First-principles data

Calculations on Mo2N [R-3m] with MACE-MPA-0 (machine-learned potential) yield an average volume per atom of 12 Å³/atom. Measurements on Mo2N (I41/amd) find a volume of 11.76 Å³/atom (diffraction). With GW (G₀W₀@PBEsol), we obtain for CaSrPI [#25] (pressure: 1.5 GPa) a theoretical smallest direct gap of 2.150 eV. With DFT-PBEsol, we obtain for a sheet of MoZrS4 an electron work function of 6.1 eV. Calculations on AlFeBi2O6 [#123] (pressure: 3 GPa) with DFT-PBEsol yield a lattice constant a of 3.741 angstrom, a lattice parameter c of 7.550 angstrom, a calculated density of 9.380 g/cm3, an average nearest-neighbor distance ⟨dNN⟩ of 2.026 angstrom, a minimum first-shell distance around O of 1.870 angstrom and a d_max from O to its first coordination shell of 1.899 angstrom. With HSE06@PBE, we obtain for cubic perovskite SnPbO3 a theoretical smallest direct gap of 3.804 eV. As measured, SnPbO3 (Fd-3m) has a band gap of 2.8 eV (powder, UV-vis diffuse reflectance). With PET-OMat-S+D3(BJ) (machine-learned potential), we obtain for In2GaBP4 [#6] (strained +4.5% in shear between [010] and [001]) an E(ε) − E(0) of 3.981 meV/atom and a σ_shear of 1.408 GPa. With r²SCANh, we obtain for Sc3BiO6 [#146] a theoretical smallest direct gap of 4.104 eV. Calculations on 6H-SiC (biaxial ε∥ = +2%, (10-10) plane) with DFT-PBE yield a directionally averaged hole effective mass (harmonic mean) of 0.620 m₀, an E(ε) − E(0) of 13.19 meV/atom and a mean in-plane stress (negative in compression) of 9.973 GPa. Experimentally, unstrained SiC (6H, P63mc) has a hole mass of 1 m_e.